AlB6N7 (space group C2), indium replacing boron (In_B) (site 3 of 3), site fraction 1/24 | DD-RSH-CAM+SOC | calculated largest energy gap near the Fermi level 6.026 eV | calculated energy gap between occupied and unoccupied states 6.026 eV
CdCr2SnO6 (space group R3), In substituting for Cd, 1 in 4 | r²SCAN+rVV10 | calculated largest energy gap near the Fermi level 1.669 eV | calculated energy gap between occupied and unoccupied states 0.000 eV
Zn5Mg2S7 (space group R3m) | HSE06 | calculated largest energy gap near the Fermi level 3.506 eV | calculated energy gap between occupied and unoccupied states 3.506 eV
Ge2N2O (space group Cm), selenium replacing germanium (Se_Ge), site fraction 1/12 | DD-r²SCANH | calculated largest energy gap near the Fermi level 4.471 eV | calculated energy gap between occupied and unoccupied states 4.471 eV
TiLu2MgO6 (space group P21/c), scandium replacing titanium (Sc_Ti), site fraction 1/4 | r2SCAN | calculated largest energy gap near the Fermi level 3.643 eV | calculated energy gap between occupied and unoccupied states 0.000 eV
smirnite (Bi2TeO5), phosphorus replacing bismuth (P_Bi) (3-fold site), site fraction 1/8 | DD-r²SCANH | calculated largest energy gap near the Fermi level 2.949 eV | calculated energy gap between occupied and unoccupied states 2.949 eV; vs expt.: undoped Bi2TeO5 (Aem2): band gap = 3.21 eV
indium monosulfide (space group Pnnm) | r²SCANh+SOC | calculated largest energy gap near the Fermi level 2.252 eV | calculated energy gap between occupied and unoccupied states 2.252 eV; vs expt.: band gap = 1.9 eV (orthorhombic)
thallium aluminum molybdate (space group P-3m1), neutral oxygen vacancy defect (Vac_O) (1-fold site), simulation box of 36 atoms | evGW0@r²SCAN (remark: doubtful) | calculated largest energy gap near the Fermi level 4.189 eV
ordered Mg0.5Zn0.5Ga2O4 (space group C2/m), neutral gallium vacancy defect (Vac_Ga) (6-fold site), simulation box of 28 atoms | r²SCAN+D3(BJ)-ATM | calculated largest energy gap near the Fermi level 2.035 eV | calculated energy gap between occupied and unoccupied states 0.000 eV; vs expt.: undoped Mg0.5Zn0.5Ga2O4 (alloy, spinel, Fd-3m): optical gap = 4.75 eV (single crystal, 298 K, direct, from α² extrapolation, optical absorption)
Pb6SSe4Te (space group P1), neutral tellurium antisite on the selenium site (Te_Se) (site 4 of 4), simulation box of 36 atoms | CAM-B3LYP | calculated largest energy gap near the Fermi level 3.272 eV | calculated energy gap between occupied and unoccupied states 3.272 eV
AgAuS4 (space group P2/c), neutral silver vacancy defect (Vac_Ag), simulation box of 24 atoms | r2SCAN | calculated largest energy gap near the Fermi level 0.571 eV | calculated energy gap between occupied and unoccupied states 0.000 eV
BaGeAs2O8 (space group C2/m), neutral O vacancy (site 1 of 3), 36-atom cell | HSE06 | calculated largest energy gap near the Fermi level 3.882 eV | calculated energy gap between occupied and unoccupied states 3.882 eV
WMoAs2Br2 (space group P3m1) | GW (G0W0 from PBEsol) | calculated largest energy gap near the Fermi level 0.832 eV | calculated energy gap between occupied and unoccupied states 0.832 eV
Ge3PO4F3 (space group P1), sulfur replacing oxygen (S_O) (site 3 of 4), 6.25% S doping | HISS | calculated largest energy gap near the Fermi level 5.376 eV | calculated energy gap between occupied and unoccupied states 5.376 eV
monoclinic wolframite scandium niobate | DD-RSH-CAM | calculated largest energy gap near the Fermi level 6.310 eV | calculated energy gap between occupied and unoccupied states 6.310 eV; vs expt.: band gap = 4.8 eV (monoclinic wolframite-type, powder, UV-vis diffuse reflectance)
ordered Ga0.625Al0.375P (space group Cm), germanium replacing phosphorus (Ge_P) (site 4 of 8), site fraction 1/16 | r2SCAN (remark: doubtful: the moment doesn't fit the electron count, so bands are partly filled on this k-mesh) | calculated largest energy gap near the Fermi level 1.141 eV | calculated energy gap between occupied and unoccupied states 0.000 eV